Computed values

PBE+D3(BJ) run on Sn3SSe5 (Cm) finished: calculated Eg (direct) = 0.601 eV; vs measured: Sn3SSe5 (alloy, P-3m1): optical gap 1.41 eV (300 K, piezoreflectance)
optB88-vdW run on C (Fmmm), sheet, 1 layer finished: WF = 4.49 eV; vs measured: C (graphene, P63/mmc): work function 4.5 eV (monolayer, UPS)
PBE+D3 run on spinel zinc gallium oxide (Fd-3m) finished: calculated widest gap in the density of states around EF = 2.293 eV, calculated energy separation between the highest filled and lowest empty states = 2.293 eV
WC run on InC (P63/mmc), (0001) surface, 7.5 Å film finished: calculated bandgap = 0.00 eV
DFT (r2SCAN) run on MgTiAgTl (F-43m), (110) surface, 7.2 Å film (remark: doubtful) finished: electronic DOS g(EF) = 0.691 states/eV per atom
DFT (LDA) run on B2 AuMg, (110) surface plane, t_film = 18.4 Å (remark: doubtful: it includes the strain energy of another functional's geometry) finished: surface energy γ = 1.06 J m-2
MACE-MPA-0 (machine-learned potential) run on NaCl-type indium monophosphide, (001) surface plane, t_film = 11.1 Å finished: surface energy γ = 0.23 J m-2; vs measured: InP (F-43m): surface energy 0.86 J/m² (single crystal, (110) face, indentation bend fracture)
revTPSS run on Ag4WO4 (I4/mmm), (001) surface plane, t_film = 9.7 Å (remark: doubtful: it includes the strain energy of another functional's geometry) finished: surface energy γ = 0.28 J m-2
DFT (PBEsol) run on Hf8N5 (P-4m2), phosphorus on the nitrogen site (P_N) (site 3 of 4), site fraction 1/10 finished: density of states N(E) averaged over approximately EF ± 0.4 eV = 0.458 states/eV per atom
DFT (PBE) run on PdNi2 (Immm), (100) surface plane, t_film = 5.3 Å finished: calculated bandgap = 0.00 eV
DFT (PBE) run on CoPt2Ni3, film with its surfaces parallel to the (100) planes, about 13 Å thick, orientation given in the ordered crystal's axes, with aluminum in place of the outermost platinum finished: density of states N(E) averaged over approximately EF ± 0.2 eV = 1.135 states/eV per atom, spin polarization near EF = -59.57 %, maximum site-projected spin moment = 1.904 μ_B
DFT (PBEsol) run on HfZr3 (P63/mmc), (0001) surface, 5.1 Å film finished: density of states N(E) averaged over approximately EF ± 0.2 eV = 1.621 states/eV per atom
rSCAN run on copper, film with its surfaces parallel to the (001) planes, film thickness ~11 Å (remark: doubtful) finished: density of states N(E) averaged over approximately EF ± 0.2 eV = 0.276 states/eV per atom
DFT (PBE) run on Mn2ZnAl (P4/mmm), (110) surface plane, t_film = 5.7 Å (remark: doubtful: it includes the strain energy of another functional's geometry) finished: surface energy γ = 1.98 J m-2
r2SCAN+rVV10 run on CoPd3 (Pm-3m) (remark: doubtful) finished: Fermi-surface average of vF = 2.222 10⁵ m/s
SevenNet-0 (machine-learned potential) run on Mg3CdH8 (Cmmm) finished: θD from elastic constants = 397.2 K
DFT (PBEsol) run on Ga2AlSbAs2 (C2) finished: formation enthalpy = -0.26 eV/atom
DFT (PBE) run on Ni2ZnCu (Fm-3m) finished: Fermi-surface average of vF = 6.028 10⁵ m/s
DFT (PBE) run on Co3Ru (P6_3/mmc) finished: net magnetic moment μ = 0.79 μ_B/atom
DFT (PBE) run on Nb2AsP (Imm2), (010) surface plane, t_film = 6.9 Å finished: ⟨dNN⟩ = 2.515 Å, film thickness measured between the outermost atomic centers = 5.605 Å, shortest interatomic distance = 2.470 Å
SCAN run on diamond-cubic Ge (Fd-3m) finished: atomic volume = 22.8 Å³ per atom; vs measured: volume 22.63 Å³/atom (diffraction)
PET-MAD-S 1.6 (machine-learned potential) run on Au4Pb2AsP2Sb (Cm) finished: atomic volume = 24.5 Å³ per atom
DFT (PBE) run on Pt3Au (Pm-3m), (111) surface plane, t_film = 11.6 Å finished: ⟨dNN⟩ = 2.812 Å, film thickness measured between the outermost atomic centers = 9.601 Å, shortest interatomic distance = 2.801 Å
MACE-MPA-0 (machine-learned potential) run on Sc3Ga2AlN6 (Cm), neutral missing gallium atom (v_Ga) (site 2 of 2), pure-element reservoirs, 36-atom supercell finished: E_form = 3.82 eV
DFT (PBEsol) run on TaSi4C5 (Imm2), P substituting for Si (site 2 of 2), 12.5% P finished: lattice parameter a = 3.078 Å, cell parameter along the b axis = 15.85 Å, unit-cell parameter c = 4.467 Å, average bond length at the dopant site (4 nearest neighbors) = 1.808 Å, ΔV_atom/V_atom = -0.988 %
r2SCAN+SOC run on GeSb2SeTe3 (R3m), two-dimensional structure, 1L (remark: doubtful) finished: VBM depth below vacuum = 5.91 eV
DFT (PBE) run on Pt2Pd3 (C2/m), (100) surface plane, t_film = 4.0 Å finished: WF = 5.11 eV
DFT (LDA) run on SnZnSe2 (R3m) finished: formation enthalpy = -0.39 eV/atom
DFT (PBEsol) run on NiCu2Al (F-43m), (110) surface, 8.1 Å film finished: surface energy γ = 1.82 J m-2
DFT (PBE) run on Cd3ZnS4 (P-43m), neutral Cd vacancy, 32-atom cell (remark: doubtful: the moment doesn't fit the electron count, so bands are partly filled on this k-mesh) finished: calculated widest gap in the density of states around EF = 1.267 eV, calculated energy separation between the highest filled and lowest empty states = 0.000 eV
DFT (PBEsol) run on Cr2Tl (I4/mmm), neutral missing thallium atom (v_Tl), Tl-rich limit, 27-atom supercell finished: E_form = 0.68 eV
DFT (PBE) run on Ti3WSi8 (Pm) finished: lattice parameter a = 3.525 Å, cell parameter along the b axis = 7.158 Å, unit-cell parameter c = 7.027 Å